formula  space group  case  experiment  method  theoretical band gap [eV]
IrRh₂Pt(110) surface  P4/mmm, #123  9.6 Å film  -  DFT-HSE06  0.00
IrAsTe  Pmn21  -  -  revTPSS  0.00
CaMg2Cu2  -  (010) film, about 9 Å thick (on the ordered crystal's own axes), with Cd for the outermost Mg  -  DFT-HSE06  0.00
Ta₅W₂(0001) surface  R3̄m, #166  6.5 Å film  -  DFT-PBEsol  0.00
HfAgZn  -  (100)-oriented slab, about 8 Å thick (on the ordered crystal's own axes), with Pd for the outermost Ag  -  vdW-DF2  0.00
YIr₃  C2/m, #12  -  YIr3 (R-3m): band gap = 0 eV (a metal, no gap)  vdW-DF-cx  0.00
Sc₄Ag₂ZnGa(112̄0) surface  R3̄m, #166  11.8 Å film  -  DFT-r2SCAN  0.00
SrHfPt(100) surface  P4/nmm, #129  9.3 Å film  -  DFT-HSE06  0.00
AgZn₂GaSe₄  Fmm2, #42  -  -  optPBE-vdW  0.54
RuCo₂Ni(112̄0) surface  P6̄m2, #187  7.7 Å film  -  DFT (LDA)  0.00
WGeAs(010) surface  C2/m, #12  4.9 Å film  -  DFT-HSE06  0.00
Ta₂W₂Ir  I4/mmm, #139  -  -  DFT-HSE06  0.00
Cu₃AuAg₂In₄Sn₂  Fmm2, #42  -  -  DFT-HSE06  0.00
Zr₂ZnAl(010) surface  Amm2, #38  5.0 Å film  -  BEEF-vdW  0.00
Hf₂Ge(101) surface  I4/mcm, #140  4.1 Å film  bulk Hf2Ge (I4/mcm): band gap = 0 eV (metallic, no gap)  DFT-HSE06  0.00
Ca₂MgO₃(001) surface  Immm, #71  9.8 Å film  -  DFT (LDA)  2.20